Simulation summary

Q: What does DFT-r2SCAN give for a neutral In vacancy (site 3 of 4) in In2AlN3 [P3m1] (36-atom cell) (remark: doubtful)?
A: The largest spin moment on one atom is 0.508 μB.

Q: What does TASK give for Cd substituting for Ag in Cs3K2AgSb2 [R-3m] (1 in 4)?
A: The largest spin moment on one atom is 0.110 μB.

Q: What does DFT-HSE06 give for Ba3CaSr2Fe2O12 [P-4]?
A: The largest spin moment on one atom is 2.701 μB.

Task: estimate the PBE0 result for the neutral Cu_i defect in trigonal BaGeOsO6 [P312, trigonal] (27-atom cell) (remark: doubtful: differences from other cells or methods may come from unequal k-meshes, smearings or other settings).
Answer: largest spin moment on one atom 0.988 μB

Q: What does DD-PBE0 give for the neutral Vac_As defect (site 3 of 3) in rhombohedral AlGa6As7 [R3, rhombohedral] (42-atom cell)?
A: The largest spin moment on one atom is 0.112 μB.

Task: estimate the r²SCAN+rVV10 result for triclinic RuLaBa2O6 [P-1, triclinic] (remark: not the ground state; doubtful: differences from other cells or methods may come from unequal k-meshes, smearings or other settings).
Answer: largest spin moment on one atom 1.819 μB
As measured, it has an ordered moment of 1.96 μB (powder, for Ru, neutron diffraction).

Q: What does HSEsol give for the hexagonal perovskite cesium vanadium trichloride (11-20) surface (7.2 Å film) (remark: not the ground state)?
A: The largest spin moment on one atom is 2.613 μB.

Q: What does DFT-PBEsol give for the monoclinic MnCaCsCl6 (100) surface [C2, monoclinic] (13.8 Å film)?
A: The largest spin moment on one atom is 3.559 μB.

Task: estimate the HISS result for the Ru_Ta defect (site 1 of 2) in triclinic BiTaO4 (bismuth tantalate) [P-1, triclinic] (1 in 4) (remark: doubtful: differences from other cells or methods may come from unequal k-meshes, smearings or other settings).
Answer: largest spin moment on one atom 1.800 μB

Task: estimate the HSE12 result for orthorhombic CrAsTe [Pca21, orthorhombic].
Answer: largest spin moment on one atom 3.277 μB

Task: estimate the HISS result for the (001) surface plane of cubic MnTiF6 (manganese(II) hexafluorotitanate) [Fm-3m, cubic] (7.9 Å film).
Answer: largest spin moment on one atom 4.403 μB

Q: What does DFT-r2SCAN give for the (010) surface of Rb2P2MnS6 [P21/c] (6.1 Å film)?
A: The largest spin moment on one atom is 4.498 μB.

Q: What does r²SCAN+rVV10 give for the neutral Vac_Ga defect (site 5 of 8) in rhombohedral Ga4P3As [R3m, rhombohedral] (48-atom cell)?
A: The largest spin moment on one atom is 0.352 μB.

Q: What does r²SCAN+rVV10 give for the (11-20) surface of Fe2CoNi [R3m] (7.4 Å film)?
A: The largest spin moment on one atom is 3.206 μB.

Task: estimate the DFT-PBEsol result for the (001) surface plane of cubic USb (uranium antimonide) [Fm-3m, cubic] (15.2 Å film).
Answer: largest spin moment on one atom 2.341 μB

Task: estimate the HLE16 result for triclinic CuRb4Si2O7 [P-1, triclinic].
Answer: largest spin moment on one atom 0.414 μB

Q: What does N12 give for the monoclinic OsLi3O4 (010) surface [C2/m, monoclinic] (5.8 Å film) (remark: not the ground state)?
A: The largest spin moment on one atom is 1.843 μB.

Task: estimate the HSE12 result for the rhombohedral Mn2MgF6 (0001) surface [R-3, rhombohedral] (15.2 Å film).
Answer: largest spin moment on one atom 4.464 μB

Task: estimate the DFT-HSE06 result for vanadium substituting for titanium (5-fold site) in monoclinic Ti3SiO8 [Cm, monoclinic] (1 in 9) (remark: doubtful: the result may have an error that comes from the set-up or the analysis).
Answer: largest spin moment on one atom 0.770 μB

Q: What does HSEsol give for the (110) surface plane of triclinic FeN4 (iron tetranitride) [P-1, triclinic] (3.6 Å film)?
A: The largest spin moment on one atom is 2.829 μB.

Q: What does DFT-r2SCAN give for tetragonal MnYbSb2 [P4/nmm, tetragonal] (remark: 4f levels left out)?
A: The largest spin moment on one atom is 4.043 μB.
Measurements on MnYbSb2 (orthorhombic Pnma) find an ordered moment of 3.17 μB (single crystal, for Mn, single-crystal neutron diffraction).

Q: What does DFT-PBEsol give for NiO [R-3m]?
A: The largest spin moment on one atom is 1.304 μB.
As measured, it has an ordered moment of 1.8 μB (NaCl type, rhombohedrally distorted, for Ni).

Q: What does HISS give for the neutral Vac_F defect (site 1 of 6) in triclinic GaSnCsF6 [P1, triclinic] (27-atom cell) (remark: doubtful: differences from other cells or methods may come from unequal k-meshes, smearings or other settings)?
A: The largest spin moment on one atom is 0.109 μB.

Task: estimate the DFT-HSE06 result for a slab cut parallel to the (010) plane of RuCs4O4 (about 13 Å thick (on the ordered crystal's own axes), with S for the outermost O) (remark: doubtful: the cells may differ in a second way, such as a distortion that only some of them made, so their differences needn't come from the stated change).
Answer: largest spin moment on one atom 1.162 μB